Sc2NS (R3m) | BEEF-vdW | computed band gap: 0.00 eV
Ag3C3N3TeS2 (Cm, #8) | HSE06 hybrid DFT | formation enthalpy: 0.25 eV per atom
2H-zinc(II) selenide, external pressure of 4 GPa | DFT-LDA | V/N: 20.5 A^3/atom [measured: ZnSe (P63mc) at ambient pressure: volume = 22.39 Å³/atom (diffraction)]
Mg2AlIn3O8 (R-3m, #166) | MACE-MPA-0 (machine-learned potential) | single-crystal elastic constant C44: 60.42 GPa | Poisson's ratio (Voigt–Reuss–Hill average): 0.301 | isotropic aggregate V_P: 6.536 km/s | shear sound speed (polycrystalline): 3.487 km/s | elastic Debye temperature θ_D: 502.2 K
TaNb2W2Mo (Cmmm) | PET-OMAD-S (machine-learned potential) | wavenumber of the lowest-lying optical phonon at the Brillouin zone centre (negative if imaginary): 56.14 cm⁻¹
BaMg2S3 (P-3m1, #164) | OFR2 | directionally averaged hole effective mass (harmonic mean): 0.492 m₀
BZO (I4/mcm, #140) | r2SCAN meta-GGA | V/N: 14.9 A^3/atom [measured: BaZrO3 (Pm-3m): volume = 14.73 Å³/atom (diffraction)]
Ba2Y2O5 (C2/m, #12) | optB86b-vdW | directionally averaged hole effective mass (harmonic mean): 1.371 m₀
kotulskite (PdTe) (P63/mmc) | DFT (PBEsol) | wavenumber of the lowest-lying optical phonon at the Brillouin zone centre (negative if imaginary): 76.27 cm⁻¹ | phonon contribution to the basal-plane electrical resistivity at room temperature: 28.52 μΩ·cm | phonon contribution to the c-axis resistivity at room temperature: 18.82 μΩ·cm | electron-phonon mass enhancement parameter λ: 0.814 | mean free path l_e of conduction electrons at room temperature: 5.085 nm [measured: resistivity = 61.7 μΩ cm (NiAs-type hexagonal, single crystal, 300 K, four-probe resistivity), electron–phonon coupling constant = 0.7 (polycrystal, by McMillan's formula, McMillan formula from Tc and a Debye temperature of 200 K)]
IrO2 (P42/mnm), -3.6% biaxial strain in the (110) plane | HSE06 hybrid DFT | D(E) averaged from about 0.2 eV below to about 0.2 eV above E_F: 0.307 states/eV per atom
BeZnTe2 (P-4m2), -0.75% uniaxial strain along [001] | mTASK | computed band gap: 2.76 eV
AgPS (Pnma, #62), ε_biax = +1.2% in the (001) plane | r2SCAN meta-GGA (remark: without LO-TO splitting) | ω_max(Γ): 518 cm⁻¹
ordered ZnS0.25Se0.75 (P-43m, #215), external pressure of 4 GPa | DFT-LDA | computed band gap: 1.65 eV
TiMoS2Te2 (P-6m2, #187) | HSE06 hybrid DFT | net spin moment: 0.01 μB per atom
silver aluminum diselenide (P42/m, #84) | DFT-LDA | formation enthalpy: -0.47 eV per atom
ScIn2N3 (Imm2, #44) | vdW-DF (remark: doubtful: it includes the strain energy of another functional's geometry) | formation enthalpy: -0.63 eV per atom
HfSi2 (P6222) | r2SCAN meta-GGA | unit-cell parameter a: 4.939 Å | c: 6.822 Å | mass density: 8.112 g/cm³ | mean distance to the closest neighbouring atom: 2.666 Å [measured: HfSi2 (C49, Cmcm): density = 8030 kg/m³]
MgAg2SnSe3Te (Cm) | r2SCAN+SOC | formation enthalpy: -0.52 eV per atom
ordered HgS0.8Te0.2 (P3m1, #156) | CAM-B3LYP | computed band gap: 1.63 eV
RuPdGa2 (P4/mmm) | HSE06 hybrid DFT | computed band gap: 0.00 eV
Rh2Sn3Pb (Fmm2, #42), external pressure of 12 GPa | WC | V/N: 18.7 A^3/atom
Lu3BiO4Br4 (I4mm, #107) | r2SCAN+D3(BJ) | V/N: 19.9 A^3/atom
BaCaBiTaO6 (Cm, #8) | r2SCAN+rVV10 | computed min. direct gap: 3.193 eV
half-Heusler NbIrGe (F-43m, #216) | DFT (PBEsol) (remark: doubtful) | directionally averaged hole effective mass (harmonic mean): 0.665 m₀
FrK2TaO4 (I-42m, #121) | DFT-LDA | electron band mass: 0.45 m₀
MgHfIrAl (F-43m) | r2SCAN meta-GGA | mass density: 10.52 g/cm³ | mean distance to the closest neighbouring atom: 2.787 Å | unit-cell parameter a: 6.435 Å | mean Al-site bond distance (CN = 8): 2.787 Å
Cd4SSe3 (Pm) | r2SCAN-L | V/N: 28.3 A^3/atom
C2ClNO (P-1, #2) | SCAN+rVV10 | computed min. direct gap: 3.583 eV
C15 TaCr2, ε_biax = +0.75% in the (111) plane | PET-OMat-S (machine-learned potential) | V/N: 14.0 A^3/atom [measured: unstrained TaCr2 (P63/mmc): volume = 14.11 Å³/atom (diffraction)]
AlInGa4P4Sb2 (C2) | B3LYP | computed band gap: 1.26 eV
MnZn5 (Cmmm, #65) | PET-OMat-S (machine-learned potential) | V/N: 14.3 A^3/atom
MoW3 (P2/m) | HSE06 hybrid DFT | D(E) averaged from about 0.2 eV below to about 0.2 eV above E_F: 0.364 states/eV per atom | Fermi velocity averaged over the Fermi surface: 8.314 10⁵ m/s